First-principles data

WC run on wurtzite InAs finished: calculated bandgap energy = 0.00 eV; vs experimental value: InAs (wurtzite, P63mc): band gap 0.44 eV (nanostructure, 300 K, polarized photocurrent spectroscopy)